DFT results

1. Mg3Al2Se6 in R3: r²SCAN0 volume per atom 26.1 Å³ per atom
2. ScF3 in Pm-3m, -3% uniaxial strain along [110]: PBEsol volume per atom 16.2 Å³ per atom [measured: unstrained ScF3 (Pm-3m): volume = 16.15 Å³/atom (300 K, diffraction)]